Simulation summary

MnPtF6 (space group R-3), transition: Néel; r2SCAN fit to orders, mean field; Néel temperature in the mean-field approximation from a fit to the energies of magnetic configurations 53 K
NaBaFeH7 (space group P-42_1m), treated as non-magnetic; DFT (r2SCAN); crystallographic density Dx 3.38 g/cm3; cohesion energy 2.73 eV atom⁻¹
δ-tantalum nitride; DFT (PBE); formation energy -0.83 eV atom⁻¹ [measured: TaN (phase not stated): formation enthalpy = -58.2 kcal/mol (298 K)]
KCoVO4 (space group I-4); r2SCAN+U; calculated smallest direct gap 2.94 eV
Ca2Rh2Be (space group C2/c); DFT (r2SCAN); crystallographic density Dx 5.21 g/cm3; cohesion energy 4.20 eV atom⁻¹; D(EF) 0.38 per eV per atom
K2NiCl6 (space group Fm-3m); DFT (PBE); net magnetic moment μ 0.00 Bohr magnetons per atom
Pt3P4S4 (space group R3); hybrid DFT (HSE06); calculated smallest direct gap 0.48 eV; crystallographic density Dx 7.55 g/cm3; decomposition energy (negative if stable) 222 meV atom⁻¹
Na2CdO2 (space group Cc); hybrid DFT (HSE06); calculated band gap 1.93 eV
YBi3O6 (space group R-3); DFT (r2SCAN); formation energy -1.86 eV atom⁻¹
Ag2MnV2O8 (space group Cm); r2SCAN+U; crystallographic density Dx 4.88 g/cm3; decomposition energy (negative if stable) 31 meV atom⁻¹
ScRuZn (space group Cmcm); DFT (r2SCAN); volume per atom 16.1 Å3/atom
Ti5Si3 (space group I4/mcm); DFT (r2SCAN); net magnetic moment μ 0.00 Bohr magnetons per atom
iron(III) fluoride (FeF3) (space group Fd-3m); DFT (r2SCAN); net magnetic moment μ 0.00 Bohr magnetons per atom
Li2MgNi3O6 (space group C2/m); DFT (r2SCAN); volume per atom 8.6 Å3/atom
PbRu2O6 (space group P-31m); DFT (r2SCAN); crystallographic density Dx 6.89 g/cm3; decomposition energy (negative if stable) -17 meV atom⁻¹; cohesion energy 4.78 eV atom⁻¹
AcTe2S (space group Cmcm); optB86b-vdW; formation energy -1.37 eV atom⁻¹
CoMnO2 (space group Pmn2_1), transition: Néel; r2SCAN+U fit to orders; Weiss temperature θ from a fit to spin-configuration energies -637 K
VNiP (space group P4/nmm); DFT (r2SCAN); crystallographic density Dx 6.72 g/cm3; decomposition energy (negative if stable) 59 meV atom⁻¹; cohesion energy 4.99 eV atom⁻¹; D(EF) 0.45 per eV per atom
YCuZnP2 (space group P3m1); DFT (r2SCAN); crystallographic density Dx 5.25 g/cm3; decomposition energy (negative if stable) -34 meV atom⁻¹; cohesion energy 4.17 eV atom⁻¹
SO3I2Cl (space group C2/m); HSE06+D3; net magnetic moment μ 0.00 Bohr magnetons per atom
corundum-type cobalt(III) oxide, treated as non-magnetic; r2SCAN+rVV10; crystallographic density Dx 6.59 g/cm3; cohesion energy 5.09 eV atom⁻¹ [measured: Co2O3 (phase not stated): density = 5.18 g/cm³ (288 to 298 K)]
nickel tantalate (NiTa2O6) (space group Immm); DFT (PBE); maximum atomic magnetic moment μ_max 1.50 Bohr magnetons; magnetisation μ0M 0.00 T; E(lowest non-FM order) − E(FM) -8 meV per magnetic atom [measured: NiTa2O6 (P42/mnm): ordered moment = 1.6 μB (for Ni, 1.5 K, neutron powder diffraction)]
YTa2Ni9 (space group R-3m); DFT (r2SCAN); shear modulus 92 GPa; Young's modulus 240 GPa
Ba2CoRuO6 (space group C2/m); r2SCAN+U; crystallographic density Dx 6.60 g/cm3
Mn3VO6 (space group C2); r2SCAN+U; calculated smallest direct gap 0.70 eV
cubic antiperovskite Ca3PbN; DFT (r2SCAN); volume per atom 23.6 Å3/atom
tetragonal Ca3Mn2Ge3O12 garnet; r2SCAN+U; crystallographic density Dx 4.53 g/cm3; decomposition energy (negative if stable) -32 meV atom⁻¹ [measured: Ca3Mn2Ge3O12 (garnet, Ia-3d): density = 4.54 g/cm³ (X-ray density)]
defect chalcopyrite HgGa2S4 (space group I-4); an optimally tuned hybrid (PBE-based); tuned SR EXX fraction 26.1 %; ⟨r²⟩ − ⟨r⟩² of the Wannier function used for tuning 2.30 Å²
Cs2V4O11 (space group C2/m), treated as non-magnetic; r2SCAN+U; formation energy -2.37 eV atom⁻¹
BiAsSe3 (space group R3m); rev-vdW-DF2; volume per atom 25.9 Å3/atom
CsPb2FeO6 (space group C2/m); r2SCAN+rVV10; shear modulus 21 GPa; Young's modulus 55 GPa
CsNa2H3 (space group I4/mmm); DFT (r2SCAN); volume per atom 19.5 Å3/atom